DFT results

DFT-PBEsol gives HfTi3Si4 (space group Pm) (+1% biaxial strain in the (001) plane) a V/N of 15.3 Å³/atom.
DFT-PBEsol predicts that Hf3Zr2C4N (space group Cm) (-3% biaxial strain in the (100) plane, other dimensions held) (remark: doubtful) has an elastic strain energy of 47.38 meV/atom.
DFT-PBEsol gives RuGe (space group Pnma) a density of states N(E) averaged over approximately E_F ± 0.2 eV of 0.792 states/eV per atom.
DFT-PBEsol gives WMn3Co4P4 (space group Pm) (remark: doubtful: it includes the strain energy of another functional's geometry) a ΔH_f of -0.63 eV atom⁻¹.
DFT-PBE predicts that MoGeO4 (space group Cmmm) has a V/N of 10.6 Å³/atom.
PBEsol+D3(BJ) predicts that ordered In0.5Ga0.5N (space group P3m1) (P3m1-ordered, unlike-pair fraction 50%) (remark: doubtful: it includes the strain energy of another functional's geometry) has an energy difference ΔE with respect to the P3m1 arrangement having 25% dissimilar-atom pairs of 0.317 meV/atom.
DFT-PBE predicts that a 2D sheet of ordered W0.5Mo0.5Se2 (biaxial in-plane strain ε = -1%) (remark: without LO-TO splitting) has a highest phonon wavenumber at q = 0 (without LO–TO splitting) of 336 cm-1.
DFT-PBEsol gives GaB2N3 (space group Imm2) (+0.8% isotropic strain within the (001) plane) a lattice parameter a of 2.746 angstrom, a unit-cell parameter b of 8.298 angstrom, a unit-cell parameter c of 3.942 angstrom, a D_calc of 4.932 g/cm3, a nearest-neighbor distance averaged over all atoms of 1.626 angstrom and a shortest N–neighbor distance in the first coordination shell of 1.570 angstrom.
DFT-PBEsol gives Nb8N5 (space group P4/mmm) a V/N of 12.4 Å³/atom.
DFT (LDA) predicts that In3GaSe2S2 (space group P3m1) (-2.4% biaxial strain in the (0001) plane) has a hole conductivity effective mass (directional harmonic mean) of 0.271 m_0.
PET-OMAD-S (machine-learned potential) gives CdPb2Cl6 (space group I4/mmm) a ΔH_f of -0.98 eV atom⁻¹.
DFT-PBEsol gives Zn6K2O7 (space group P42/mnm) (-0.75% isotropic strain within the (100) plane) (remark: doubtful: the cell's symmetry or starting geometry may have kept it from a lower structure) a calculated bandgap of 0.80 eV.
TPSS gives Cd3S2Se (space group Cm) (-2.25% isotropic strain within the (100) plane) a calculated min. direct gap of 1.070 eV.
rigid-ion Morse (force field) predicts that Li2Al2SiGe3O12 (space group P1) (+0.8% uniaxial strain along [100]) has a V/N of 10.6 Å³/atom.
PBE+D3(BJ) gives H2CdO2 (space group P-3m1) (remark: without LO-TO splitting) a highest phonon wavenumber at q = 0 (without LO–TO splitting) of 3684 cm-1. In experiments on H2CdO2 (P-3m1), the highest zone-centre phonon is 3607 cm⁻¹ (powder, infrared absorption).
PBEsol+U gives FeNaAsO4 (space group Pnma) (remark: not the ground state) a CBM effective mass of 0.39 m_0.
DFT-PBE gives BiAl3O6 (space group Cm) a V/N of 12.1 Å³/atom.
DFT (r2SCAN) gives Ga3Au (space group Pm-3n) (at a pressure of 10 GPa) a V/N of 15.9 Å³/atom.
DFT-PBEsol gives ScTaO4 (space group Cmc21) a calculated bandgap of 3.39 eV.
DFT-PBE predicts that FeMn (space group P4/mmm) (lattice fixed to that of MnGa) has a nearest-neighbor distance averaged over all atoms of 2.650 angstrom and a mean distance d_avg of the 12 nearest atoms from the Fe site of 2.669 angstrom.
RPBE gives NiRhMnGe (space group F-43m) a V/N of 13.8 Å³/atom.
GFN1-xTB (tight binding) gives a 2D sheet of ordered MoS1.5Se0.5 (biaxial in-plane strain ε = +1%) a hole conductivity effective mass (directional harmonic mean) of 1.215 m_0, an elastic strain energy of 2.029 meV/atom and a mean in-plane stress (σ_xx + σ_yy)/2 (negative in compression) of 1.017 N/m.
DFT-PBEsol predicts that C54 TiSi2 (at a pressure of 6 GPa) has a largest Si–ligand distance in the first coordination shell of 2.730 angstrom and a volume change of -3.607 %.
DFT-PBE predicts that Zr2SrBaO6 (space group P4/mmm) has a calculated bandgap of 3.23 eV.